First-principles data

Al$_{4}$As$_{3}$Ga$_{2}$N$_{3}$ (space group P3m1), +1.6% uniaxial strain along [1-100] by PBEsol → average volume per atom 16 A^3/atom
CeTeF (space group P63/mmc) by TM → N(E) within ~0.2 eV of E$_{F}$ 1.947 states/eV per atom, degree of spin polarisation around E$_{F}$ 99.54 %, maximum atom-resolved spin moment 0.957 Bohr magnetons
BaPdSn2 (space group C2/c) by r2SCAN → minimum pair distance r$_{min}$ around Pd sites 2.685 Å
alpha-molybdenum diboride (space group P6/mmm), -0.5% uniaxial strain along [1-100] by PBEsol+DMFT → largest lasting magnetic moment of any d shell in the paramagnetic regime 0.154 Bohr magnetons, maximum instantaneous local moment of a d shell 1.744 Bohr magnetons, QP mass enhancement 1.136
RuIr2Co (space group Pmmm), spins up-up-down by r2SCAN → calculated bandgap energy 0.0 eV
C$_{7}$H$_{5}$P (space group Pc), on the lattice of C7H5As by LDA → calculated bandgap energy 3.1 eV
Cr$_{2}$MgO$_{8}$Sr (space group I$\bar{4}$m2) by r2SCAN (remark: doubtful) → hole effective mass m$_{h}$* harmonically averaged over directions 4.809 m₀
FeGeTi (space group P6$_{3}$/mmc) by PBEsol → average volume per atom 13 A^3/atom
LaTiNi2Ge2 (space group P-3m1) by HSE06 → calculated bandgap energy 0.0 eV
CoPdPt$_{2}$ (space group P4/mmm) by MACE-MPA-0 (machine-learned potential) → bulk elastic modulus 226 GPa
Ne (space group Im-3m), +3% biaxial strain in the (001) plane by rVV10 → conduction-band effective mass 0.75 m₀ [experiment: unstrained Ne (solid, Fm-3m): electron mass 0.5 m_e (from Wannier series of methyl iodide impurity, impurity absorption spectra)]
InMnGaBr6 (space group P312) by PBEsol → net spin moment 0.6 μB per atom
AlCoRuTa (space group Pmmm) by HSE06 → net spin moment 0.3 μB per atom
AgAl$_{6}$Co$_{2}$Cu (space group P3m1), at 6 GPa by r2SCAN-L → N(E) within ~0.2 eV of E$_{F}$ 0.349 states/eV per atom
HgPRu$_{2}$ (space group Cmcm) by LAK (remark: doubtful: it includes the strain energy of another functional's geometry) → formation enthalpy -0.1 eV atom⁻¹
C6H16I2N2Pd (space group C2/c), at 4 GPa by r2SCAN+rVV10 → average volume per atom 9 A^3/atom [experiment: C6H16I2N2Pd (C2/c) at ambient pressure: volume 10.84 Å³/atom (100 K, diffraction)]